Compound & Symmetry & Case & Functional & Remark & Atomic volume [A^3/atom] & expt. \\
\hline
WP & P-6m2 & - & r2SCAN & - & 14.5 & WP (Pnma): volume = 14.39 Å³/atom (diffraction) \\
Li₂PdAl & No. 216 & - & PET-MAD-S 1.6 (machine-learned potential) & - & 14.1 & volume = 13.72 Å³/atom (diffraction) \\
L12 ScPd₃ & - & - & PBE & - & 16.1 & volume = 15.79 Å³/atom (diffraction) \\
MgCdSe₂ & No. 186 & - & PET-OMat-S (machine-learned potential) & - & 28.4 & - \\
RhCo & No. 166 & - & PW91 & - & 12.8 & - \\
Pt₃CoB₄ & No. 6 & - & PBEsol & - & 10.5 & - \\
PtCu3 & Pmmm & - & EAM (force field) & doubtful: it relaxed to a cell whose proportions differ from the given one's by over 8% & 11.9 & - \\
BiCu₃S₃ & No. 148 & biaxially strained by +1.6% in the (0001) plane & PBEsol & - & 18.4 & unstrained BiCu3S3 (P212121): volume = 19.26 Å³/atom (diffraction) \\
TaMnFe4 & P-6m2 & - & MACE-MPA-0 (machine-learned potential) & - & 12.5 & - \\
CoTeO3F & P21/c & - & PBE+U & - & 13.3 & - \\
Ni4CuSn5 & P4/m & - & PBEsol & - & 16.3 & - \\
Ba₂SnPbO₆ & No. 225 & - & PBE & - & 15.5 & - \\
TiGeC2 & P63mc & -0.8% biaxial strain in the (0001) plane & PET-OMat-S+D3(BJ) (machine-learned potential) & - & 12.4 & - \\
YLuO3 & R32 & -1% biaxial strain in the (11-20) plane & SevenNet-0 (machine-learned potential) & - & 14.1 & - \\
MgCdZn₂O₄ & No. 6 & - & PBEsol & - & 12.9 & - \\
m-hafnia & - & biaxially strained by +1.5% in the (100) plane & PET-OMat-S (machine-learned potential) & - & 11.9 & unstrained HfO2 (P21/c): volume = 11.53 Å³/atom (diffraction) \\
TaNbC2 & R-3m & -2.25% uniaxial strain along [1-100] & PBEsol & - & 10.9 & - \\
silver chromite & No. 10 & - & PBEsol & - & 11.5 & AgCrO2 (R-3m): volume = 11.90 Å³/atom (diffraction) \\
Ga2AsCl & Pmn21 & -2% biaxial strain in the (001) plane & PET-MAD-S 1.6 (machine-learned potential) & - & 26.1 & - \\
Cd₇ZnS₈ & No. 156 & biaxially strained by -0.8% in the (11-20) plane & Stillinger-Weber (force field) & - & 23.8 & - \\
Li₃LaBi₂ & No. 164 & biaxially strained by -2% in the (0001) plane & PBEsol & - & 23.0 & unstrained Li3LaBi2 (P-3m1): volume = 24.06 Å³/atom (200 K, diffraction) \\
Ga₃AlN₄ & No. 26 & uniaxial [100] strain of -3% & PBE & - & 11.3 & - \\
HfZr₃O₈ & No. 121 & - & PBE & - & 11.5 & - \\
lithium aluminium hydride & No. 88 & - & LAK & - & 9.4 & LiAlH4 (P21/c): volume = 11.47 Å³/atom (diffraction) \\
SiGe & No. 156 & - & PET-OMat-S (machine-learned potential) & - & 22.0 & - \\
Mg4GeSiO8 & P3m1 & +1.5% biaxial strain in the (10-10) plane & rigid-ion Morse (force field) & - & 11.3 & - \\
TaNb₂W₃C₅ & No. 8 & biaxially strained by +2% in the (010) plane & PBEsol & - & 11.7 & - \\
AsCoO₃ & No. 99 & at p = 5 GPa & PBE & - & 10.5 & - \\
AuSbS₂ & No. 156 & at p = 0.5 GPa & PET-MAD-S 1.6 (machine-learned potential) & - & 25.9 & - \\
TiTaAl₂ & No. 139 & - & PBE & - & 16.4 & - \\
germanium(IV) nitride & No. 159 & biaxially strained by +0.5% in the (0001) plane & PET-OMat-S (machine-learned potential) & - & 12.9 & - \\
B1 tantalum monocarbide & - & uniaxial [001] strain of -1.5% & PET-MAD-S 1.6 (machine-learned potential) & - & 11.0 & unstrained TaC (Fm-3m): volume = 11.04 Å³/atom (diffraction) \\